Computed values

Compound	Space group	Case	Method	Remark	Result	lab value
CdHgSeTe	I4̄m2	-	MACE-MPA-0 (machine-learned potential)	-	shear modulus (VRH average) 13.19 GPa; E_Hill 35.28 GPa; c11 59.04 GPa; c12 19.12 GPa; c13 31.24 GPa; c33 44.77 GPa	-
Mg₃S₄Se₂Zn₃	Cm	-	SevenNet-l3i5 (machine-learned potential)	-	E_form -0.9 eV/atom	-
GeSi	P6̄m2	-	HSE06@PBE	-	theoretical smallest direct gap 1.013 eV	-
InBr	-	sheet	WC	-	theoretical E_gap 2.2 eV	-
MoSn3S8	R-3m	-	MACE-MPA-0 (machine-learned potential)	-	c44 17.22 GPa	-
ZrW3C4	R-3m	-	PBEsol	-	atomic volume 11 Å3/atom	-
VNb2TaO8	Cmm2	-	r2SCAN	-	atomic volume 12 Å3/atom	-
GaAl3N4	P3m1	-	GW (G0W0@PBEsol)	-	theoretical E_gap 4.8 eV	Al0.75Ga0.25N (alloy, wurtzite, P63mc): band gap 5.25 eV (film, 300 K, deep-UV photoluminescence)
CdGePSb	R3m	-	rev-vdW-DF2	-	density of states within about 0.2 eV of the Fermi energy 0.526 states/eV per atom; mean Fermi speed 3.605 10⁵ m/s	-
tetragonal thallium indium diselenide	-	-	r2SCAN	-	atomic volume 29 Å3/atom	volume 27.77 Å³/atom (diffraction)
AlB2-type vanadium diboride	-	+0.8% [11̄00] uniaxial strain	PBEsol	without LO-TO splitting	maximum zone-center phonon frequency (no LO-TO splitting) 935 cm⁻¹	-
sodium bismuth sulfide	I4₁/amd	(001) biaxial strain, ε = +3%	PBEsol	-	atomic volume 24 Å3/atom	-